{"formula": "tetragonal Cs₂Li₄Br₅Cl", "sg": "No. 121", "xc": "PBEsol", "static k value": 6}
{"formula": "Cs5F4I", "sg": "C2/m", "xc": "PBEsol", "static k value": 9}
{"formula": "rock salt silver(I) chloride", "case": "+1.6% [111] uniaxial strain, lateral dimensions fixed", "xc": "PBEsol", "static k value": 13, "measured": "unstrained AgCl (Fm-3m): static permittivity 11.15 (295 K)"}
{"formula": "2H-gallium(III) phosphide", "case": "+1.5% biaxial (101̄0) strain at constant perpendicular cell length", "xc": "r²SCAN+D3(BJ)-ATM", "static k value": 11, "measured": "unstrained GaP (zincblende, F-43m): static permittivity 11.1 (298 K)"}
{"formula": "triclinic Cd₂Zn₄Se₄STe", "sg": "No. 1", "xc": "PBEsol", "remark": "doubtful", "static k value": 10}
{"formula": "tetragonal Cs₂AlCl₅ (cesium aluminum chloride)", "sg": "No. 107", "xc": "r²SCAN", "static k value": 5}
{"formula": "RbTaF6", "sg": "Fm-3m", "xc": "PBEsol", "static k value": 4}
{"formula": "monoclinic Rb₂HOBr", "sg": "No. 11", "case": "-1% strain applied along the [001] axis", "xc": "r²SCAN", "static k value": 6}